Computed values

When Ir3B [P6_3/mmc] is calculated with DFT (r2SCAN), the theoretical density is 19.62 g/cm³, the cohesive energy (E_coh) is 6.96 eV/atom and the N(E_F) is 0.701 per eV per atom.
We ran r2SCAN+U on NiGe2F6 [Pa-3] and found that its G-modulus is 15 GPa and its Young's modulus (Y) is 34 GPa.
We ran r2SCAN+rVV10 on Zn2InTaN4 [I-42m] and found that its V/N is 13.1 Å³/atom.
We ran BEEF-vdW on Ba3SnO5 [P4/mmm] and found that its magnetic moment per atom is 0.00 μB per atom.
We ran r2SCAN+rVV10 on the (0001) face of BaMg3GeBiF [P-3m1] and found that its specific surface energy is 0.50 J/m².
When AlVO4 [P3_121] is calculated with DFT (r2SCAN), the theoretical density is 2.53 g/cm³ and the cohesive energy (E_coh) is 6.10 eV/atom.
We ran DFT (r2SCAN) on KSc4As3Te2 [R-3m] and found that its surface energy γ of the lowest-energy face in its most stable termination is 0.53 J/m² and its work function ϕ of the energetically favoured termination of the easiest-to-form crystal face is 1.30 eV.
When CaSb2Br2 [R-3m] is calculated with evGW0 from r2SCAN, the minimum vertical QP gap in eigenvalue-only self-consistent GW with fixed W (evGW0) is 2.53 eV.
When K2C3O3N3H [Cmcm] is calculated with DFT (r2SCAN), the V/N is 12.4 Å³/atom. As measured, it has a volume of 12.28 Å³/atom (150 K, diffraction).
When the (001) face of Li3Ta8Ir8Al3Sn5 [Pmm2] is calculated with DFT (r2SCAN) (remark: may be polar), the specific surface energy is 2.44 J/m².
When ScOF [C2/m] is calculated with r2SCAN+rVV10, the theoretical energy band gap is 5.19 eV.
When SmTiO2N [Pmn21] is calculated with DFT (r2SCAN), the bulk modulus B is 186 GPa.
When W3Ni4Pt2 [Immm] is calculated with DFT (r2SCAN), the formation energy per atom is -0.14 eV/atom.
When Li3Bi3Te2O12 [Ia-3d] is calculated with DFT-PBEsol, the magnetic moment per atom is 0.00 μB per atom.
We ran DFT (r2SCAN) on Sc2NiGe6 [Cmmm] and found that its theoretical density is 6.23 g/cm³, its cohesive energy (E_coh) is 4.43 eV/atom and its N(E_F) is 0.294 per eV per atom.
When the (101) face of CsCuMo3O10 [Pnma] (on: cation) is calculated with r2SCAN+U, the adsorption energy E_ads of CO on a surface metal or metalloid cation is -1.26 eV, the adsorption energy E_ads of H2O on a surface metal or metalloid cation is -0.92 eV and the adsorption energy difference (CO minus H2O) at a metal or metalloid cation site is -0.34 eV.
We ran DFT (r2SCAN) on BiZn2Ta3O12 [P-42_1m] and found that its theoretical density is 8.40 g/cm³, its energy above the convex hull of competing phases is 49 meV atom⁻¹ and its cohesive energy (E_coh) is 5.85 eV/atom.
We ran DFT (r2SCAN) on RbAgTe [Pmma] and found that its theoretical energy band gap is 1.68 eV.
We ran DFT (r2SCAN) on HfPd4PtPb2 [I4/mmm] and found that its formation energy per atom is -0.56 eV/atom.
We ran DFT (r2SCAN) on Ti3Te2O12 [P312] and found that its bulk modulus B is 129 GPa.
When low quartz (SiO2) is calculated with r2SCAN+rVV10, the V/N is 12.3 Å³/atom. When SiO2 (P3221) is measured, the volume is 12.58 Å³/atom (diffraction).
We ran a learned potential, on a structure that the potential relaxed and DFT didn't on LiHgSbTe4 [I-4] and found that its MLIP-relaxed volume (no DFT relaxation) is 32.09 Å³/atom, its MLIP formation energy (MLIP-relaxed structure, no DFT relaxation) is -0.249 eV/atom and its energy relative to competing phases from a machine-learning potential, on a geometry optimized with the potential but not with DFT is 113 meV atom⁻¹.
We ran DFT (r2SCAN) on La3Ta3N8 [P2_1/c] and found that its formation energy per atom is -1.59 eV/atom.
When KNaGa2Ti4O12 [P2_1/m] is calculated with hybrid DFT (HSE06), the theoretical energy band gap is 4.83 eV.